DFT results

## SrAlGe [P63/mmc, hexagonal]
r²SCAN results
cell volume per atom: 25.4 A^3/atom

## Ba3Bi4I2 [I4/mmm, tetragonal]
r²SCAN+rVV10 results
cell volume per atom: 39.3 A^3/atom

## Sb(SeO3)F [P21/m]
r²SCAN+D4 results
cell volume per atom: 16.5 A^3/atom

## Na2PbSnO3 [R3, rhombohedral]
r²SCAN results
cell volume per atom: 18.3 A^3/atom

## TaNiPt2 [Pmmn, orthorhombic]
r²SCAN+rVV10 results
cell volume per atom: 14.3 A^3/atom

## Mg2AlB6 [P6/mmm, hexagonal]
r²SCAN results
cell volume per atom: 9.1 A^3/atom

## CaSn2Br6 [P-31m, trigonal]
r²SCAN+rVV10 results
cell volume per atom: 33.5 A^3/atom

## monoclinic indium germanate
r²SCAN+rVV10 results
cell volume per atom: 12.9 A^3/atom
experiment: volume 12.54 Å³/atom (diffraction)

## disodium phosphate (Na2HPO4) [Pmn21, orthorhombic]
r²SCAN results
cell volume per atom: 13.0 A^3/atom

## Cs2SrPbF6 [R-3, rhombohedral]
r²SCAN results
cell volume per atom: 21.9 A^3/atom

## HgCdGeTe4 [I-4, tetragonal]
r²SCAN+rVV10 results
cell volume per atom: 32.7 A^3/atom

## MgCu4Sn-type LaMgNi4
r²SCAN results
cell volume per atom: 14.8 A^3/atom

## YbPdAl [Pnma, orthorhombic]
r²SCAN results
cell volume per atom: 19.6 A^3/atom

## La2C2I [Pnma, orthorhombic]
r²SCAN results
cell volume per atom: 24.2 A^3/atom

## TiBi [P63/mmc, hexagonal]
r²SCAN results
cell volume per atom: 24.0 A^3/atom

## NaZr2Pt3Sb3 [Imm2, orthorhombic]
r²SCAN+rVV10 results
cell volume per atom: 21.6 A^3/atom